{"compound": "delafossite PdCoO2", "system": "+3.6% shear strain between [11-20] and [1-100]", "method": "hybrid DFT (HSE06)", "calculated E_gap [eV]": 0.00, "observed": "unstrained PdCoO2 (delafossite, R-3m): band gap = 0 eV (metallic, no gap)"}
{"compound": "TiNiCu2 intermetallic", "space_group": "P4/nmm", "method": "DFT-LDA", "calculated E_gap [eV]": 0.00}
{"compound": "Cd2PbS2Te", "space_group": "P3m1", "system": "on the lattice of Cd2HgS2Te", "method": "TPSSh", "calculated E_gap [eV]": 1.36}
{"compound": "indium zirconium fluoride (In2ZrF6)", "space_group": "P-3m1", "system": "-3.6% biaxial strain in the (0001) plane", "method": "MS0", "calculated E_gap [eV]": 3.19}
{"compound": "Sc4HfTiIr6", "space_group": "C2/m", "method": "DFT (r2SCAN)", "calculated E_gap [eV]": 0.00}
{"compound": "RbSrSbCl6", "space_group": "P312", "method": "MS-B86bl", "calculated E_gap [eV]": 3.84}
{"compound": "sodium tantalum bismuth oxide (Na2TaBiO6)", "space_group": "R3", "system": "at 8 GPa", "method": "hybrid DFT (HSE06)", "calculated E_gap [eV]": 3.23}
{"compound": "cadmium mercury zinc sulfide (CdHg3ZnS5)", "space_group": "R3m", "system": "at 2 GPa", "method": "GW (G₀W₀@r²SCAN)", "calculated E_gap [eV]": 0.78}
{"compound": "Hf2TiFe6Sn3", "space_group": "Immm", "method": "hybrid DFT (HSE06)", "calculated E_gap [eV]": 1.58}
{"compound": "wurtzite InSb", "method": "HSEsol", "calculated E_gap [eV]": 0.16, "observed": "InSb (sphalerite, F-43m): band gap = 0.18 eV (at Γ)"}
{"compound": "InGa5Sb6", "space_group": "R3", "method": "r²SCAN0", "calculated E_gap [eV]": 1.33}
{"compound": "sodium lithium hafnium sulfide (NaLi3HfS4)", "space_group": "P-43m", "method": "evGW0@r²SCAN", "calculated E_gap [eV]": 5.82}
{"compound": "yttrium scandium indium nitride (Y2ScInN4)", "space_group": "P4/mmm", "system": "-0.5% biaxial strain in the (001) plane", "method": "DFT (r2SCAN)", "calculated E_gap [eV]": 0.28}
{"compound": "AgHg2BSe2S2", "space_group": "Pmn2_1", "method": "B3PW91", "calculated E_gap [eV]": 1.54}
{"compound": "potassium thallium indium bromide (K2Tl3InBr6)", "space_group": "C2", "method": "mTASK", "calculated E_gap [eV]": 4.65}
{"compound": "calcium magnesium sulfide (CaMgS2)", "space_group": "R-3m", "method": "hybrid DFT (HSE06)", "calculated E_gap [eV]": 3.74}
{"compound": "CsPdO6I", "space_group": "P312", "method": "DD-RSH-CAM", "calculated E_gap [eV]": 5.24}
{"compound": "cadmium mercury zinc sulfide (Cd2HgZn2S5)", "space_group": "R3m", "method": "GAM", "calculated E_gap [eV]": 0.99}
{"compound": "sodium silver fluoride (Na2AgF3)", "space_group": "Immm", "method": "hybrid DFT (HSE06)", "calculated E_gap [eV]": 3.34}
{"compound": "Hf3Pt2SSe9", "space_group": "P3m1", "system": "+0.5% uniaxial strain along [1-100]", "method": "rVV10", "remark": "doubtful: the gap is so narrow that the bands may be crossed or inverted", "calculated E_gap [eV]": 0.12}
{"compound": "lutetium nickel germanide (LuNi2Ge2)", "space_group": "Fmmm", "method": "AM05", "calculated E_gap [eV]": 0.00}
{"compound": "MoRu2Cu intermetallic", "space_group": "I4/mmm", "method": "DFT (PBEsol)", "calculated E_gap [eV]": 0.00}
{"compound": "RbAgZrF6", "space_group": "P312", "method": "PBE0+SOC", "calculated E_gap [eV]": 6.08}
{"compound": "Rh4Bi4Se3S", "space_group": "R3", "system": "+1.6% uniaxial strain along [11-20], other dimensions held", "method": "hybrid DFT (HSE06)", "calculated E_gap [eV]": 0.76}